O4TaV (Cmc2_1); DFT (PBEsol); net magnetic moment μ 0.00 Bohr magnetons per atom
AsIn7P6 (Imm2); DFT (PBE); lattice parameter a 4.235 Å; cell parameter along the b axis 29.64 Å; c 5.982 Å; density 4.708 g cm⁻³; mean distance to the closest neighbouring atom 2.584 Å; minimum first-shell distance around P 2.575 Å
monoclinic Na3YCl6 (P21/c); DFT (PBEsol); calculated direct band gap 5.205 eV
tantalum(III) nitride (P-62m); DFT (PBE); volume 11.5 Å³/atom; vs measured: volume 11.34 Å³/atom (diffraction)
tetragonal lanthanum carbide (I4/mmm), +0.8% [001] uniaxial strain; DFT (PBEsol); lowest ω_opt(Γ) (< 0 if imaginary) 293.4 cm-1
ordered Ga0.75Al0.25P (P3m1), +2% [0001] uniaxial strain; DFT (PBEsol); average transverse strain -0.340 %
chromium antimony trisulfide, 2D sheet, +1.2% in-plane biaxial strain; DFT-LDA (remark: doubtful); work function Φ 5.22 eV
CoFeSi4 (R-3m), pressure: 10 GPa; optB88-vdW; volume 12.4 Å³/atom
hcp cobalt metal, -4.5% (0001) biaxial strain; DFT (PBE); lowest ω_opt(Γ) (< 0 if imaginary) 148.1 cm-1
NiO (R-3m); DFT (PBE); lattice parameter a 2.972 Å; c 7.216 Å; density 6.741 g cm⁻³; mean distance to the closest neighbouring atom 2.095 Å; vs measured: a = 4.18 Å (NaCl type, rhombohedrally distorted), density 6.79 g/cm³ (trigonal, 296 K, X-ray density)
ordered Hf0.4Ti0.6N (R-3m), +1% (0001) biaxial strain; DFT (PBE); strain perpendicular to the (0001) plane -0.759 %
MgO4Sn3 (P4mm); rev-vdW-DF2; m_h* (harmonic average over directions) 0.948 m₀
As2Ga3P (I-4m2); GW (G0W0@PBEsol); calculated direct band gap 1.334 eV
GdAlO3 (C2/m); SevenNet-l3i5 (machine-learned potential) (remark: without LO-TO splitting); maximum zone-center phonon frequency (no LO-TO splitting) 758 cm-1
L12 FePd3 (Pm-3m), +2.4% biaxial strain in the (110) plane, other dimensions held; MACE-MPA-0 (machine-learned potential); strain energy 20.05 meV atom⁻¹; mean in-plane normal stress in the tension-positive convention 8.499 GPa
GaN2Y (R-3m); DFT (PBE) (remark: without LO-TO splitting); maximum zone-center phonon frequency (no LO-TO splitting) 568 cm-1
boron monophosphide (P6_3/mmc), +0.5% [1-100] uniaxial strain; DFT-LDA; volume 15.5 Å³/atom; vs measured: unstrained BP (F-43m): volume 11.77 Å³/atom (diffraction)
Hf2ZrNbO8 (Pmm2), -1% uniaxial strain along [100]; DFT (PBEsol) (remark: doubtful); electronic DOS in a window of about ±0.4 eV centered on the Fermi energy 0.257 states/eV per atom
ordered Mg0.25Zn0.75O (Pmm2), +0.8% [100] uniaxial strain; DFT (r2SCAN); m_e* 0.25 m₀
ordered Ta0.2Nb0.8P (P-6m2), +1% (0001) biaxial strain; PET-MAD-S 1.6 (machine-learned potential); strain energy 2.756 meV atom⁻¹; mean in-plane normal stress in the tension-positive convention 2.743 GPa
Be4CdS5 (R3m); DFT (PBEsol); density 3.206 g cm⁻³; mean distance to the closest neighbouring atom 2.125 Å; lattice parameter a 3.525 Å; c 44.57 Å; mean Be-site bond distance (CN = 4) 2.129 Å
FeNiO2 (C2/m), -0.5% uniaxial strain along [010]; RPBE; calculated electronic band gap 0.00 eV
SSeSn (Cm); PBE+D3 (remark: doubtful: the k-points may have missed a band edge, or a crossing of bands); calculated direct band gap 0.885 eV
cubic Laves phase Zn2Zr; DFT (PBE); volume 16.9 Å³/atom; vs measured: volume 16.86 Å³/atom (diffraction)
ordered AlP0.75As0.25 (Cm); DFT (PBE) (remark: doubtful); m_e* 0.33 m₀
cadmium monosulfide (R3m), initial space group R3m, form 1; DFT (PBE); calculated direct band gap 1.073 eV; vs measured: CdS (wurtzite, P63mc): band gap 2.42 eV (at Γ)
alpha-titanium, -2.4% (0001) biaxial strain; DFT (PBE); volume 16.9 Å³/atom; vs measured: unstrained Ti (P63/mmc): volume 17.66 Å³/atom (diffraction)
MnWCoNi (Fmmm), -0.75% biaxial strain in the (001) plane; DFT-LDA; d_max from W to its first coordination shell 2.761 Å; strain perpendicular to the (001) plane 0.572 %
CuOSY (P-6m2); DFT (PBEsol); lowest ω_opt(Γ) (< 0 if imaginary) -127.5 cm-1
L12 GeNi3, pressure: 6 GPa; SCAN (remark: doubtful); electronic DOS in a window of about ±0.2 eV centered on the Fermi energy 0.481 states/eV per atom
K2SnGeCl6 (Pm), +1.5% biaxial strain in the (100) plane; DFT-LDA; m_e* 0.84 m₀
SSb2SeTe (R3m), +1.5% (0001) biaxial strain, out-of-plane dimension fixed; DFT-LDA; calculated direct band gap 0.574 eV